Simulation summary

L21 FeCo2Ge, lead replacing iron, substituted fraction x = 1/8; LDA; density of states within about 0.4 eV of the Fermi level 1.180 states/eV per atom; spin polarisation near the Fermi level -59.65 %; net spin moment of the cell 36.69 μB; largest spin moment on one atom 2.626 μB
RbAgSiF6 (P312), neutral H interstitial, 27-atom cell, from the pure elements; GGA-PBEsol; formation energy 0.74 eV
Zn2SiO4-V, copper replacing zinc (site 2 of 3), substituted fraction x = 1/8; BEEF-vdW (remark: doubtful: it includes the strain energy of another functional's geometry); substitution energy 2.18 eV
HfTa3Si2 (Fmm2, No. 42), neutral tantalum monovacancy (next to 3 Hf, 4 Si and 8 Ta), vs. pure elements, 36 atoms/cell; HSE06 (remark: doubtful: it includes the strain energy of another functional's geometry); formation energy 2.77 eV
Ga4Al2P3As3 (Pm, No. 6), neutral phosphorus-on-arsenic antisite defect (site 2 of 3), vs. pure elements, 24 atoms/cell; SOGGA11 (remark: doubtful: it includes the strain energy of another functional's geometry); formation energy -0.26 eV
Sr3SiO (Pnma, No. 62); r²SCAN; lattice constant a 7.143 Å; lattice constant b 10.09 Å; lattice constant c 7.122 Å [expt.: a = 7.12, b = 10.07, c = 7.12 Å (powder X-ray diffraction, on the paper's own axes)]
ZrIr2Cu (P4/mmm, No. 123), gold replacing iridium, 6.25% Au doping; r²SCAN; lattice constant a 4.012 Å; lattice constant c 3.759 Å; mean distance from the doped site to its 12 nearest neighbours 2.812 Å; change in volume per atom 0.649 %
BaSc2O4 (I4_1/amd, No. 141), bromine replacing oxygen, substituted fraction x = 1/16; r2SCAN+D3(BJ)-ATM; net spin moment of the cell 1 μB; largest spin moment on one atom 0.189 μB
Ru2PtCuAl2 (Cmmm, No. 65); mBEEF (remark: doubtful: it includes the strain energy of another functional's geometry); formation energy -0.60 eV/atom
β-Nb2C; r²SCAN; lattice constant a 5.432 Å; lattice constant c 4.948 Å; density 7.795 g/cm³; mean distance to the nearest neighbour 2.188 Å; shortest distance between two atoms 2.186 Å [expt.: a = 5.417, c = 4.972 Å (hexagonal); Nb2C (Fe2N type, P63/mmc): density = 7800 kg/m³]
Bi2Ge3O9 (P6_3/m, No. 176), silicon replacing germanium, substituted fraction x = 1/6; MACE-MPA-0+D3(BJ) (machine-learned potential); substitution energy -3.45 eV
Ni8Sb (I4/mmm); vdW-DF-C09; density of states within about 0.2 eV of the Fermi level 1.449 states/eV per atom; spin polarisation near the Fermi level -39.14 %; largest spin moment on one atom 0.274 μB